Compound  Space group  Case  measured  Functional  Remark  Result
lead monoxide  -  2D sheet  -  RPBE  -  ionization potential 3.92 eV
SrNi2Ge2(101) surface  I4/mmm  7.7-Å-thick slab  -  PBEsol  -  surface energy 1.13 J/m²
NbW2MoS8  P-6m2  neutral interstitial tungsten (W_i), 36-atom simulation cell, with respect to the elemental phases  -  vdW-DF  doubtful: it includes the strain energy of another functional's geometry  formation energy 3.85 eV
B20 nickel monosilicide(001) surface  P213  11.2-Å-thick slab  NiSi (Pnma): work function 4.84 eV  optB88-vdW  -  work function 4.92 eV
Ga2ScInO6  P1  -  -  PBEsol  -  volume 12.0 Å³ per atom
ordered Mg2Ge0.5Si0.5O4  P3m1  neutral interstitial silicon (Si_i), 28-atom simulation cell, with respect to the elemental phases  -  SevenNet-l3i5 (machine-learned potential)  -  formation energy 3.03 eV
GeSi3C3Sn  R3m  -  -  PBEsol  without LO-TO splitting  highest zone-center phonon frequency 813 cm⁻¹
CaCo2As2  -  (101)-cut slab, ca. 11 Å thick, in the ordered crystal's own setting, outermost As sites occupied by P  -  PBE  -  theoretical band gap 0.00 eV
ZrHfCN  R3m  neutral carbon vacancy (VC), 28-atom simulation cell, with respect to the elemental phases  -  PBEsol  doubtful: it includes the strain energy of another functional's geometry  formation energy 1.83 eV
Hf2ZrS2Se4  -  Nb substituting for Hf (next to 1 S and 5 Se) in a sheet, 1 in 6  -  PBE  -  lattice constant a 3.707 Å; lattice constant b 19.28 Å; height between the outermost atoms 3.275 Å; mean distance from the doped site to its 6 nearest neighbours 2.616 Å; change in area per atom -1.662 %
indium(III) antimonide  I-4m2  biaxially strained by +1.5% in the (001) plane  -  AM05  -  theoretical gap between filled and empty levels 0.000 eV
stannous oxide  Pmn21  2D sheet, 1 ML  -  PET-MAD-S 1.6+D3(BJ) (machine-learned potential)  -  cleavage energy 0.31 J/m²
ordered In0.75Ga0.25Sb0.25P0.75  R3m  neutral antimony antisite on the gallium site (SbGa), 32-atom simulation cell, with respect to the elemental phases  -  r2SCAN+rVV10+SOC  doubtful: it includes the strain energy of another functional's geometry  formation energy 1.87 eV
SnSSe  P2/m  2D sheet, thickness of 2 layers  -  PBE+D3(BJ)  -  mean distance to the nearest neighbour 2.636 Å; height between the outermost atoms 9.189 Å; mean spacing of the layers 5.940 Å
dhcp potassium metal  -  -  K (Im-3m): volume 75.62 Å³/atom (diffraction)  PET-OMAD-S (machine-learned potential)  -  volume 71.0 Å³ per atom
MnBi2Se2Te2  P1  -  -  r2SCAN+rVV10  -  largest spin moment on one atom 4.341 μB